1. Ni3Au3Sn2 (R-3m), Zn substituting for Au (8-fold site), 16.7% Zn: DFT (PBEsol) density of states N(E) averaged over approximately E$_{F}$ ± 0.4 eV 0.461 states/eV per atom
2. InSe (R3m), nanosheet, 3-layer stack: PBE+D3(BJ) ionization energy 5.49 eV
3. NaBaBi (P$\bar{6}$2m), (10$\bar{1}$0) surface, slab thickness = 7.4 Å: DFT (PBEsol) calculated band gap E$_{g}$ 0.29 eV
4. GaAl$_{5}$N$_{6}$ (R3), Pb$_{\mathrm{Ga}}$, 1 of 4 replaced: DFT (PBE) lattice parameter along the a axis 5.484 angstrom, c 15.33 angstrom, avg. dopant–NN distance (4 neighbors) 2.265 angstrom, volume change per atom 2.530 %
5. Al$_{2}$CO (P$\bar{6}$m2), V$_{\mathrm{C}}$ (q = 0), simulation box of 32 atoms: WC (remark: doubtful: the moment doesn't fit the electron count, so bands are partly filled on this k-mesh) M$_{tot}$ per cell 1.025 μ_B, largest single-site spin moment (m$_{max}$) 0.167 μ_B
6. ordered In$_{0.5}$Ga$_{0.5}$N (P3m1), V$_{\mathrm{N}}$ (q = 0) (next to 3 Ga and 1 In), simulation box of 36 atoms: DFT (PBEsol) calculated maximum bandgap in the neighbourhood of the Fermi energy 1.085 eV, calculated gap between the highest occupied and lowest unoccupied levels 0.000 eV [measured: In0.5Ga0.5N (alloy, wurtzite, P63mc): band gap = 1.75 eV (film, 295 K, optical absorption)]
7. CoP, film, in (001) orientation,, ~11 Å thick: DFT (PBEsol) lattice parameter along the a axis 3.232 angstrom, lattice parameter b 5.002 angstrom, average nearest-neighbor distance 2.183 angstrom, vertical height h between the lowest and highest atoms 10.10 angstrom
8. TaMoS$_{2}$Se$_{2}$ (P3m1), Nb$_{\mathrm{Mo}}$, 1 of 4 replaced: r2SCAN+rVV10 density of states N(E) averaged over approximately E$_{F}$ ± 0.4 eV 0.452 states/eV per atom
9. LaNiSnH2 (P63/mmc), (11-20) surface, 6.7 Å film: DFT (PBE) film thickness measured between the outermost atomic centers 4.833 angstrom, minimum interatomic distance 1.594 angstrom
10. CuPt-ordered InGaAs2 (R3m), Sn substituting for Ga, 1 in 7: DFT (PBE) calculated gap between the highest occupied and lowest unoccupied levels 0.000 eV
11. Sc$_{2}$GaN$_{3}$ (Cmc2$_{1}$), Mg$_{\mathrm{Sc}}$, 1 of 12 replaced: DFT (PBE) (remark: doubtful: it includes the strain energy of another functional's geometry) substitution energy E$_{sub}$ 3.04 eV
12. Li$_{4}$GeS$_{4}$ (Cmcm): SevenNet-0+D3(BJ) (machine-learned potential) E$_{form}$ -1.15 eV/atom
13. ordered W$_{0.5}$Mo$_{0.5}$Si$_{2}$ (Cmmm), (010) surface, slab thickness = 15.8 Å: DFT (PBEsol) E$_{vac}$ − E$_{F}$ 4.60 eV
14. TlBiS$_{2}$ (R$\bar{3}$m): PBE0 calculated band gap E$_{g}$ 1.65 eV [measured: band gap = 0.4 eV]
15. wurtzite AlN (P63mc), (10-10) surface, 5.4 Å film: DFT (PBEsol) average nearest-neighbor distance 1.795 angstrom, film thickness measured between the outermost atomic centers 3.511 angstrom, minimum interatomic distance 1.774 angstrom
16. Sn$_{2}$SiGe$_{3}$ (P3m1), P$_{\mathrm{Ge}}$ (next to 1 Si and 3 Sn), 1 of 12 replaced: DFT-LDA substitution energy E$_{sub}$ 0.15 eV
17. Zr$_{8}$S$_{12}$TeSe$_{3}$, nanosheet: DFT (PBEsol) directionally averaged hole effective mass (harmonic mean) 0.192 m0, mixing enthalpy ΔH$_{mix}$ with respect to Zr$_{2}$S$_{3}$Se and Zr$_{2}$S$_{3}$Te in the same 2D structure 0.934 meV/atom
18. Hf3Se5S (P31m): rev-vdW-DF2 electron band mass 0.46 m0
19. InGaAlSbAs$_{2}$ (Pm): PET-OMat-S+D3(BJ) (machine-learned potential) incompressibility 57 GPa
20. CsK$_{2}$RbI$_{2}$Br$_{2}$ (I$\bar{4}$m2), V$_{\mathrm{K}}$ (q = 0) (next to 4 Br and 2 I), simulation box of 32 atoms: DFT (PBE) M$_{tot}$ per cell 0.982 μ_B, largest single-site spin moment (m$_{max}$) 0.090 μ_B
21. Zr3Al (Pm-3m), (111) surface, 5.1 Å film: BLYP E$_{vac}$ − E$_{F}$ 3.10 eV
22. Al$_{2}$Ru (Fm$\bar{3}$m), (110) surface, slab thickness = 4.1 Å: optB88-vdW E$_{vac}$ − E$_{F}$ 4.51 eV
23. Ta$_{3}$ZrNb$_{2}$N$_{3}$ (Cm): TPSS (remark: doubtful: it includes the strain energy of another functional's geometry) mixing enthalpy with respect to P31m TaNbN and P31m TaZrN -14.39 meV/atom
24. AlBN2 (Pmc21): DFT (PBEsol) calculated maximum bandgap in the neighbourhood of the Fermi energy 3.880 eV, calculated gap between the highest occupied and lowest unoccupied levels 3.880 eV
25. B1 YSb, (001) surface, slab thickness = 9.3 Å: revPBE E$_{vac}$ − E$_{F}$ 3.76 eV
26. Ta$_{2}$NbSi$_{6}$ (C222): PET-MAD-S 1.6 (machine-learned potential) V/N 14.3 A^3/atom
27. LaAg2 (Imma), Mg substituting for Ag, 1 in 16: r2SCAN meta-GGA substitution energy E$_{sub}$ 0.26 eV
28. Nb$_{3}$CN$_{2}$ (Amm2): DFT (PBE) V/N 11.8 A^3/atom
29. Al$_{2}$NP (P3m1): DFT (PBE) lattice parameter along the a axis 3.487 angstrom, c 5.800 angstrom, ρ$_{calc}$ 2.691 g/cc, average nearest-neighbor distance 2.037 angstrom, mean Al NN distance 1.990 angstrom
30. HfSiTe (P4/nmm), Se substituting for Te, 1 in 8: PET-OMAD-S (machine-learned potential) (remark: doubtful: it includes the strain energy of another functional's geometry) substitution energy E$_{sub}$ -0.81 eV
31. Ga$_{3}$P$_{2}$As (Imm2): r2SCAN meta-GGA (remark: doubtful: it includes the strain energy of another functional's geometry) E$_{form}$ -0.49 eV/atom
32. NaYS2 (R-3m), (11-20) surface, 7.9 Å film: DFT (PBE) (remark: doubtful: it includes the strain energy of another functional's geometry) surface energy σ 0.78 J/m2